Crystal; Space group; Case; Functional; Remark; Result; experiment
Ba2LaNbO6; C2/m, no. 12; -1.2% biaxial strain in the (001) plane; PBEsol; -; "harmonic mean of the directional hole effective masses 2.645 mₑ; elastic strain energy 2.435 meV/atom; ⟨σ∥⟩ (tension positive) -2.079 GPa"; -
HfTi2W3N6; P3m1; +2% biaxial strain in the (0001) plane; r²SCAN+SOC; -; calculated bandgap 0.00 eV; -
Pb3GeSSe2Te; -; two-dimensional crystal; PBE; doubtful; E_vac − E_VBM 4.60 eV; -
PdHg2Zn; Pmm2, no. 25; -; PBEsol; -; average volume per atom 17.5 Å^3/atom; -
In; Pm-3m, no. 221; -; WC; -; "DOS within ~0.2 eV of EF 0.561 states/eV per atom; Fermi velocity averaged over the Fermi surface 13.08 10⁵ m/s"; -
TiO2; Fd-3m, no. 227; -; LDA; -; average volume per atom 23.8 Å^3/atom; TiO2 (P42/mnm): volume = 10.39 Å³/atom (300 K, diffraction)
MgHfSb2; R-3m, no. 166; -; r²SCAN+rVV10; -; "DOS within ~0.2 eV of EF 0.243 states/eV per atom; Fermi velocity averaged over the Fermi surface 6.070 10⁵ m/s"; -
rock-salt ScN; Fm-3m, no. 225; at 10 GPa; r²SCAN; -; average volume per atom 11.0 Å^3/atom; ScN (Fm-3m) at ambient pressure: volume = 11.46 Å³/atom (diffraction)
L10 PtFe; P4/mmm; -; EAM (force field); -; average volume per atom 12.8 Å^3/atom; volume = 13.70 Å³/atom (diffraction)
WMoN2; Pmm2; -; r²SCAN; -; "unit cell dimension a 2.859 Å; b lattice parameter 2.874 Å; lattice parameter c 4.964 Å; ρ 12.53 g/cm3; average nearest-neighbor distance 2.170 Å; shortest W nearest-neighbour distance 2.152 Å"; -
PtS2; P-3m1, no. 164; +1.6% uniaxial strain along [1-100]; PET-MAD-S 1.6+D3(BJ) (machine-learned potential); doubtful: it relaxed to a cell whose proportions differ from the given one's by over 8%; average volume per atom 18.6 Å^3/atom; unstrained PtS2 (P-3m1): volume = 18.26 Å³/atom (diffraction)
NbTaC2; P4/mmm; -; PBE; -; "ρ 11.01 g/cm3; average nearest-neighbor distance 2.239 Å; unit cell dimension a 3.167 Å; lattice parameter c 4.478 Å; ⟨dNN⟩ (Nb site, 6-fold coordination) 2.239 Å"; -
CuCrSnS4; Imma, no. 74; +1.5% shear strain between [100] and [001]; PBEsol+U; -; total magnetic moment per atom 0.00 μB per atom; -
InAl5N5Sb; P3m1, no. 156; +2% biaxial strain in the (0001) plane; PBEsol; -; "unit cell dimension a 3.231 Å; lattice parameter c 18.31 Å; ρ 4.430 g/cm3; average nearest-neighbor distance 1.990 Å; shortest Sb nearest-neighbour distance 2.894 Å; longest Sb bond length in the first coordination shell 3.338 Å"; -
BaSrZr2O6; Amm2, no. 38; +1.6% biaxial strain in the (100) plane; PBE; -; calculated bandgap 3.26 eV; -
Cs6OBr4; R-3c, no. 167; on the lattice of Cs6OCl4; PBE; -; calculated minimum direct energy gap 1.961 eV; -